[PET-OMAD-S (machine-learned potential)] W₃Ge₂Si₄ (No. 42), neutral tungsten-site vacancy (next to 2 Ge and 8 Si), 27-atom cell, from the pure elements: defect formation enthalpy ΔHf = 3.17 eV
[bond-order (force field)] wurtzite CdSe: volume per atom = 27.6 Å³ per atom; vs lab value: volume 28.05 Å³/atom (diffraction)
[r2SCAN+rVV10] MoTiS₂Se₂ (No. 156), neutral molybdenum interstitial, 24-atom cell, from the pure elements: defect formation enthalpy ΔHf = -0.90 eV
[DFT (PBEsol)] AlBN2 (Cm), (010) surface, 6.7 Å film: avg. NN distance rNN = 1.560 Å, film thickness measured between the outermost atomic centers = 5.797 Å, min. internuclear distance = 1.342 Å
[DFT (PBEsol)] GaSc₃O₆ (No. 148): energy relative to the composition-weighted average of Sc₂O₃ and Ga₂O₃ in their R-3 forms = 20.65 meV per atom
[PET-OMat-S (machine-learned potential)] InAgSe₂ (No. 129), (100) surface, 3.9 Å film: surface energy = 0.00 J/m^2
[DFT (PBE)] ordered Cd₀.₂Hg₀.₈S (No. 119), (100) surface, 8.5 Å film: calculated lowest direct band-gap energy E_dir = 0.847 eV
[DFT-LDA] Zr2AlN (P63/mmc): DOS within ~0.2 eV of EF = 0.371 states/eV per atom
[PET-OMat-S+D3(BJ) (machine-learned potential)] SnP₂S₆ (No. 146): formation energy = -0.41 eV/atom
[DFT (PBEsol)] TaVO₄ (No. 65), (100) surface, 9.8 Å film (remark: doubtful): maximum local spin moment = 2.095 Bohr magnetons
[r2SCAN meta-GGA] CdPd₅Se (No. 123), platinum-on-palladium substitution (11-fold site), 5% Pt: DOS within ~0.4 eV of EF = 0.342 states/eV per atom
[PBE+D3] CdI2-type MgBr₂: volume per atom = 26.9 Å³ per atom
[r2SCAN meta-GGA] ordered ZnSe₀.₂₅Te₀.₇₅ (No. 38), neutral antisite tellurium on the selenium sublattice, 32-atom cell: calculated largest gap near EF = 1.409 eV, calculated gap between the highest occupied and lowest unoccupied levels = 1.409 eV
[DFT (PBE)] InGaSb2 (P3m1), (11-20) surface, 4.5 Å film: E_vac − E_VBM = 5.04 eV
[DFT (PBEsol)] Cd₃SSe₂ (No. 164), (10-10) surface, 10.2 Å film: DOS within ~0.2 eV of EF = 0.074 states/eV per atom
[rSCAN] Ca₄Sb₂Se (No. 187), tin-on-antimony substitution, 25% Sn: net spin magnetization integrated over the cell = 1 Bohr magnetons, maximum local spin moment = 0.092 Bohr magnetons
[SevenNet-l3i5 (machine-learned potential)] InScAl2O6 (R3): θD from the mean sound velocity = 654.1 K
[DFT (PBE)] WVO4 (Cmmm), (100) surface, 13.3 Å film: surface energy = 0.81 J/m^2
[r2SCAN+rVV10] CoLiF₄ (No. 14), neutral lithium-site vacancy, 36-atom cell (remark: not the ground state): net spin magnetization integrated over the cell = 15 Bohr magnetons, maximum local spin moment = 2.974 Bohr magnetons
[DFT (PBEsol)] Ni₂KSe₂ (No. 139): formation energy = -0.54 eV/atom
[PW91] Al₂Si₂O₇, film, in (001) orientation,, about 9 Å thick (on the ordered crystal's own axes), with In for the outermost Al: calculated energy band gap = 2.19 eV
[PBE+D4] α′-Ag3In (Pm-3m), neutral In vacancy, 32-atom cell, Ag-rich (remark: doubtful: it includes the strain energy of another functional's geometry): defect formation enthalpy ΔHf = 1.13 eV
[DFT (PBEsol)] TiO₂ (No. 62), (010) surface, 7.5 Å film: E_vac − E_VBM = 7.76 eV; vs lab value: TiO2 (anatase, I41/amd): ionisation energy 7.3 eV (valence band maximum relative to vacuum)
[PBE+D3] CuCdMg₄O₆ (No. 10): maximum local spin moment = 0.637 Bohr magnetons
[r2SCAN+SOC] In₃Ag₄Au (No. 187), magnesium-on-indium substitution (next to 12 In), 1 in 12 (remark: doubtful: it includes the strain energy of another functional's geometry): substitution energy = -0.49 eV
[DFT (PBEsol)] C16 NiZr₂ (No. 140), platinum-on-nickel substitution, 25% Pt: DOS within ~0.4 eV of EF = 1.200 states/eV per atom
[RPBE] Sc₂YN₃ (No. 139), (110) surface, 6.9 Å film: E_vac − E_VBM = 2.69 eV
[PW91] ordered Mg₀.₅Zn₀.₅Ga₂O₄ (No. 216): directionally averaged hole effective mass (harmonic mean) = 2.238 m₀, energy relative to the composition-weighted average of MgGa₂O₄ and ZnGa₂O₄ in their Fd-3m forms = -1.546 meV per atom
[PET-OMat-S (machine-learned potential)] ZrBaS₃ (No. 156): formation energy = -1.59 eV/atom
[RPBE] SnPbTe₂ (No. 123), (110) surface, 9.7 Å film: E_vac − E_VBM = 4.06 eV
[DFT (PBEsol)] AlGaO₃ (No. 148), (0001) surface, 8.9 Å film (remark: doubtful: it includes the strain energy of another functional's geometry): surface energy = 1.38 J/m^2
[r2SCAN meta-GGA] ordered Sn₀.₈Ge₀.₂Se₀.₂Te₀.₈ (No. 160), (11-20) surface, 6.5 Å film: surface energy = 0.33 J/m^2